We ran MACE-MPA-0 (machine-learned potential) on rhombohedral MgPtO2 [No. 166] and found that its shear modulus (VRH average) is 57.88 GPa, its modulus of elasticity (Hill average) is 148.6 GPa, its c11 is 163.5 GPa, its c12 is 72.63 GPa, its c13 is 51.46 GPa and its c33 is 416.8 GPa.

We ran PET-MAD-S 1.6+D3(BJ) (machine-learned potential) on Mg3ZnGe2Si2N8 [P1] and found that its shear modulus (VRH average) is 104.0 GPa, its modulus of elasticity (Hill average) is 260.5 GPa, its highest Γ-point phonon frequency of the simulation cell is 892.4 cm⁻¹ and its ΔE_mix vs. Pc Mg2GeSiN4 and Pc Zn2GeSiN4 is -4.378 meV atom⁻¹.

When trigonal HfNbCN [No. 156] is calculated with MACE-MPA-0 (machine-learned potential), the shear modulus (VRH average) is 154.7 GPa, the modulus of elasticity (Hill average) is 389.6 GPa, the c11 is 522.0 GPa, the c12 is 180.8 GPa, the c13 is 136.9 GPa and the c33 is 479.4 GPa.

When cubic VCoSi [No. 216] is calculated with MACE-MPA-0 (machine-learned potential), the shear modulus (VRH average) is 73.25 GPa, the modulus of elasticity (Hill average) is 195.1 GPa, the c11 is 286.5 GPa, the c12 is 146.4 GPa and the c44 is 75.47 GPa.

We ran PET-OMAD-S (machine-learned potential) on TaNbAsP [Imm2] and found that its shear modulus (VRH average) is 92.45 GPa and its modulus of elasticity (Hill average) is 236.2 GPa.

We ran PET-OMAD-S (machine-learned potential) on B1 AlN and found that its shear modulus (VRH average) is 222.2 GPa, its modulus of elasticity (Hill average) is 515.2 GPa, its c11 is 441.1 GPa, its c12 is 157.6 GPa, its c44 is 300.2 GPa and its Poisson's ratio ν_H in the Hill approximation is 0.159. Experimentally, AlN (P63mc) has a shear modulus of 130 GPa (polycrystal, ultrasonic), a Young's modulus of 345 GPa (bulk value) and a Poisson's ratio of 0.25 (ceramic, hot-pressed).

When orthorhombic Ge2SnSiO8 [No. 71] is calculated with rigid-ion Morse (force field), the shear modulus (VRH average) is 140.1 GPa, the modulus of elasticity (Hill average) is 355.9 GPa, the highest Γ-point phonon frequency of the simulation cell is 1001 cm⁻¹ and the ΔE_mix vs. Cmmm GeSiO4 and Cmmm GeSnO4 is 37.56 meV atom⁻¹.

When monoclinic ordered AlP0.75As0.25 [No. 6] is calculated with DFT-PBEsol, the shear modulus (VRH average) is 42.21 GPa, the modulus of elasticity (Hill average) is 108.3 GPa, the Poisson's ratio ν_H in the Hill approximation is 0.282 and the empirically predicted hardness H_V is 6.374 GPa.

We ran SevenNet-l3i5 (machine-learned potential) on monoclinic Cr3MoFeCoB4 [No. 6] and found that its shear modulus (VRH average) is 127.9 GPa, its modulus of elasticity (Hill average) is 334.7 GPa, its highest Γ-point phonon frequency of the simulation cell is 675.5 cm⁻¹, its ΔE_mix vs. P4/m Mo4FeCoB4 and P4/m Cr4FeCoB4 is 22.93 meV atom⁻¹, its Poisson's ratio ν_H in the Hill approximation is 0.309 and its longitudinal wave velocity of the polycrystalline aggregate is 7.945 km/s.

When monoclinic PdPtTe2 [No. 6] is calculated with PET-OMat-S (machine-learned potential), the shear modulus (VRH average) is 16.77 GPa and the modulus of elasticity (Hill average) is 47.10 GPa.

When monoclinic ordered Pt3Si1.5Ge0.5 [No. 12] is calculated with PET-OMat-S (machine-learned potential), the shear modulus (VRH average) is 65.10 GPa, the modulus of elasticity (Hill average) is 175.3 GPa, the highest Γ-point phonon frequency of the simulation cell is 369.8 cm⁻¹, the ΔE_mix vs. Cmcm Pt3Ge2 and Cmcm Pt3Si2 is -4.012 meV atom⁻¹, the Poisson's ratio ν_H in the Hill approximation is 0.346 and the longitudinal wave velocity of the polycrystalline aggregate is 4.424 km/s.

When L12 Pd3Au [No. 221] is calculated with SevenNet-l3i5 (machine-learned potential), the shear modulus (VRH average) is 45.90 GPa, the modulus of elasticity (Hill average) is 125.5 GPa, the mixing energy relative to Au and Pd in the Fm-3m structure is -54.48 meV atom⁻¹, the Poisson's ratio ν_H in the Hill approximation is 0.367, the longitudinal wave velocity of the polycrystalline aggregate is 4.048 km/s and the isotropic aggregate V_S is 1.855 km/s.

When monoclinic LaY3Ge2I4 [No. 6] is calculated with PBE+D3(BJ), the shear modulus (VRH average) is 15.93 GPa, the modulus of elasticity (Hill average) is 39.75 GPa, the highest Γ-point phonon frequency of the simulation cell is 205.4 cm⁻¹, the ΔE_mix vs. R-3m La2GeI2 and R-3m Y2GeI2 is 7.179 meV atom⁻¹ and the Poisson's ratio ν_H in the Hill approximation is 0.247.

We ran PET-OMAD-S (machine-learned potential) on monoclinic Sc4InAl2N7 [No. 8] and found that its shear modulus (VRH average) is 134.7 GPa and its modulus of elasticity (Hill average) is 331.6 GPa.

We ran MACE-MPA-0 (machine-learned potential) on In3Ga3P2As4 [C222] and found that its shear modulus (VRH average) is 27.29 GPa, its modulus of elasticity (Hill average) is 71.19 GPa, its Poisson's ratio ν_H in the Hill approximation is 0.304, its empirically predicted hardness H_V is 4.121 GPa, its longitudinal wave velocity of the polycrystalline aggregate is 4.436 km/s and its isotropic aggregate V_S is 2.353 km/s.

We ran PET-OMat-S (machine-learned potential) on monoclinic Pt2Bi3P [No. 4] and found that its shear modulus (VRH average) is 25.40 GPa, its modulus of elasticity (Hill average) is 69.59 GPa, its highest Γ-point phonon frequency of the simulation cell is 269.2 cm⁻¹, its ΔE_mix vs. Pa-3 PtP2 and Pa-3 PtBi2 is 114.2 meV atom⁻¹, its Poisson's ratio ν_H in the Hill approximation is 0.370 and its longitudinal wave velocity of the polycrystalline aggregate is 3.175 km/s.

We ran DFT-PBEsol on orthorhombic In4PSbAs2 [No. 25] (remark: doubtful) and found that its shear modulus (VRH average) is 25.77 GPa, its modulus of elasticity (Hill average) is 66.68 GPa, its Poisson's ratio ν_H in the Hill approximation is 0.294, its empirically predicted hardness H_V is 3.891 GPa, its longitudinal wave velocity of the polycrystalline aggregate is 4.021 km/s and its isotropic aggregate V_S is 2.173 km/s.

We ran SevenNet-0 (machine-learned potential) on As3PNb4O16 [P1] and found that its shear modulus (VRH average) is 28.74 GPa, its modulus of elasticity (Hill average) is 73.57 GPa, its highest Γ-point phonon frequency of the simulation cell is 889.6 cm⁻¹, its ΔE_mix vs. Pna21 AsNbO4 and Pna21 PNbO4 is 0.656 meV atom⁻¹, its Poisson's ratio ν_H in the Hill approximation is 0.280 and its longitudinal wave velocity of the polycrystalline aggregate is 4.658 km/s.

When monoclinic ordered Sc0.6Al0.4N [No. 12] is calculated with SevenNet-0+D3(BJ) (machine-learned potential), the shear modulus (VRH average) is 127.8 GPa and the modulus of elasticity (Hill average) is 331.5 GPa.

We ran SevenNet-0 (machine-learned potential) on orthorhombic Cu2NiO4 [No. 74] (remark: doubtful: it relaxed to a cell whose proportions differ from the given one's by over 8%) and found that its shear modulus (VRH average) is 19.42 GPa, its modulus of elasticity (Hill average) is 55.42 GPa, its highest Γ-point phonon frequency of the simulation cell is 495.2 cm⁻¹, its ΔE_mix vs. Fd-3m Ni3O4 and Fd-3m Cu3O4 is -20.42 meV atom⁻¹, its Poisson's ratio ν_H in the Hill approximation is 0.427 and its longitudinal wave velocity of the polycrystalline aggregate is 5.130 km/s.

When orthorhombic TiNb2CN2 [No. 44] is calculated with PET-MAD-S 1.6 (machine-learned potential), the shear modulus (VRH average) is 137.2 GPa, the modulus of elasticity (Hill average) is 352.7 GPa, the Poisson's ratio ν_H in the Hill approximation is 0.286, the longitudinal wave velocity of the polycrystalline aggregate is 8.010 km/s, the isotropic aggregate V_S is 4.387 km/s and the Θ_D (elastic) is 662.4 K.

When cubic Cd4SnSiO8 [No. 216] is calculated with DFT-PBEsol, the shear modulus (VRH average) is 38.97 GPa, the modulus of elasticity (Hill average) is 107.5 GPa, the highest Γ-point phonon frequency of the simulation cell is 742.4 cm⁻¹, the ΔE_mix vs. Fd-3m Cd2SnO4 and Fd-3m Cd2SiO4 is 15.88 meV atom⁻¹, the Poisson's ratio ν_H in the Hill approximation is 0.380 and the longitudinal wave velocity of the polycrystalline aggregate is 5.488 km/s.

We ran MACE-MPA-0 (machine-learned potential) on monoclinic MgSiO3 [No. 12] and found that its shear modulus (VRH average) is 57.34 GPa and its modulus of elasticity (Hill average) is 154.6 GPa. Experimentally, MgSiO3 (perovskite) has a shear modulus of 175 GPa (aggregate average, Brillouin spectroscopy). Experimentally, MgSiO3 (phase not stated) has a Young's modulus of 90 GPa (ceramic).

We ran DFT-PBE on monoclinic ScInAl4N6 [No. 8] and found that its shear modulus (VRH average) is 88.38 GPa and its modulus of elasticity (Hill average) is 226.2 GPa.